Calculated properties

We ran SCAN on ordered Zr0.25Ti0.75O2 (#3) (+1.6% uniaxial strain along [001]) and found that its average electron effective mass is 3.98 m_0.

When Sc2MgHfO6 (#148) (at 3 GPa) is calculated with DFT-r2SCAN, the computed band-gap energy is 4.96 eV.

We ran rev-vdW-DF2 on AlB3N2As2 (Pmm2) and found that its lattice parameter along the a axis is 3.162 Å, its unit cell dimension b is 6.275 Å, its c-axis lattice parameter is 5.499 Å, its mass per unit volume is 3.611 g cm⁻³ and its average nearest-neighbor distance is 1.633 Å.

We ran HSEsol on BaSrZrTiO6 (#25) (+4.5% biaxial strain in the (001) plane, other dimensions held) and found that its computed band-gap energy is 3.73 eV.

When ZrTiS4 (P-3m1) (+2% biaxial strain in the (0001) plane) is calculated with PBE+D3(BJ), the out-of-plane strain normal to (0001) is -0.779 %.

We ran DFT-PBE on Sc2In2AlN5 (#160) (remark: doubtful: it includes the strain energy of another functional's geometry) and found that its ΔH_f is -0.78 eV per atom.

We ran PBE0@PBE on Ga6PAs5 (#156) (+1.2% biaxial strain in the (10-10) plane) and found that its computed E_g^dir is 1.792 eV.

When VNbTi2Si4 (#47) (at 2.5 GPa) is calculated with PET-OMat-S (machine-learned potential), the volume per atom is 14.4 A^3/atom.

We ran DFT-PBE on wurtzite CdSe (P63mc) (-0.5% uniaxial strain along [0001]) (remark: without LO-TO splitting) and found that its maximum zone-center phonon frequency (no LO-TO splitting) is 175 cm^-1.

When ordered MnSe0.5Te0.5 (#156) is calculated with HSEsol (remark: not the ground state), the magnetization M is 2.50 Bohr magnetons per atom.

We ran DFT-PBE on manganese disulfide (#227) and found that its mean density of states in a window of roughly ±0.4 eV centred on E_F is 0.292 states/eV per atom, its near-E_F spin polarization is -12.94 %, its Voigt–Reuss–Hill shear modulus is 22.43 GPa, its Young's modulus (Voigt–Reuss–Hill average) is 57.34 GPa, its elastic stiffness c11 is 68.17 GPa and its elastic stiffness c12 is 30.47 GPa.

We ran PET-OMat-S (machine-learned potential) on MoAg (#65) (-2.4% biaxial strain in the (100) plane) and found that its strain energy is 0.919 meV atom⁻¹ and its average in-plane stress (tensile positive) is -0.189 GPa.

We ran HSE06@PBE on a nanosheet of SnSiS2Se2 (remark: doubtful) and found that its VBM depth below vacuum is 6.14 eV.

When BST50 (#123) (-0.5% uniaxial strain along [001]) is calculated with DFT-PBE, the average electron effective mass is 0.60 m_0.

We ran DFT-PBE on quartz (silica) (#154) (-1% biaxial strain in the (0001) plane) and found that its frequency of the lowest Γ-point optical mode (negative values denote imaginary frequencies) is 116.3 cm^-1.

We ran HSE06@PBE on MoSTe (#160) (-2.4% biaxial strain in the (0001) plane, other dimensions held) and found that its computed E_g^dir is 1.750 eV.

We ran DFT-PBEsol on IrPtGeSi (Pm) and found that its mean density of states in a window of roughly ±0.2 eV centred on E_F is 0.154 states/eV per atom.

As measured, unstrained Si3N4 (P31c) has a volume of 10.49 Å³/atom (diffraction). We ran DFT-PBE on α-silicon nitride (-2% biaxial strain in the (0001) plane) and found that its volume per atom is 10.4 A^3/atom.

We ran PBE+U on Na3VF8 (#63) and found that its maximum spin magnetic moment on a single atom is 0.000 μB.

When stannite-type CuZn2GaS4 (+1.5% uniaxial strain along [001], other dimensions held) is calculated with r²SCANh, the computed E_g^dir is 2.478 eV.

We ran PET-OMat-S (machine-learned potential) on Ni2Ag3Cu2Ga (#47) (-2% biaxial strain in the (001) plane) and found that its strain energy is 3.367 meV atom⁻¹ and its average in-plane stress (tensile positive) is -2.086 GPa.

When lead bromide (#64) (-1% biaxial strain in the (001) plane) is calculated with rev-vdW-DF2, the distance from bromine to the furthest atom in its first coordination sphere is 3.053 Å.

When rocksalt scandium nitride (#225) (-3.6% uniaxial strain along [110]) is calculated with PET-OMat-S (machine-learned potential), the strain energy is 18.62 meV atom⁻¹ and the longitudinal stress in uniaxial tension (+) or compression (−) is -14.68 GPa.

We ran DFT-PBEsol on ordered Cd0.5Zn0.5Se (#156) and found that its ΔH_f is -0.59 eV per atom.

We ran MACE-MPA-0 (machine-learned potential) on Hf3AlC2 MAX phase (P63/mmc) (remark: without LO-TO splitting) and found that its maximum zone-center phonon frequency (no LO-TO splitting) is 576 cm^-1.

We ran WC on AuAg2Pd3 (#38) and found that its mean density of states in a window of roughly ±0.2 eV centred on E_F is 0.491 states/eV per atom.

When AlB3N4 (#44) (at 3 GPa) is calculated with GFN1-xTB (tight binding), the volume per atom is 9.7 A^3/atom.

We ran DFT (LDA) on ordered Cd0.625Hg0.375Te (#6) (+3% biaxial strain in the (010) plane) and found that its volume per atom is 34.4 A^3/atom.

As measured, CoPt (CuAuI type, P4/mmm) has an ordered moment of 1.6 μB (for Co, atomically ordered). We ran DFT-r2SCAN on CoPt (P63/mmc) and found that its mean density of states in a window of roughly ±0.2 eV centred on E_F is 0.906 states/eV per atom, its mean carrier speed at the Fermi energy is 4.053 10⁵ m/s, its near-E_F spin polarization is -65.70 % and its maximum spin magnetic moment on a single atom is 2.079 μB.

When Hf2CN (P4/mmm) (+3% biaxial strain in the (100) plane, other dimensions held) is calculated with DFT-PBE, the mean density of states in a window of roughly ±0.2 eV centred on E_F is 0.238 states/eV per atom, the mean carrier speed at the Fermi energy is 8.572 10⁵ m/s and the average in-plane stress (tensile positive) is 16.55 GPa.

In experiments on CaSi2 (P-3m1), the volume is 22.25 Å³/atom (diffraction). We ran PET-MAD-S 1.6 (machine-learned potential) on 6R-CaSi2 (R-3m) and found that its volume per atom is 21.9 A^3/atom.

We ran rigid-ion Morse (force field) on Al2SnO5 (Cmcm) (+1.6% biaxial strain in the (001) plane) and found that its volume per atom is 11.0 A^3/atom.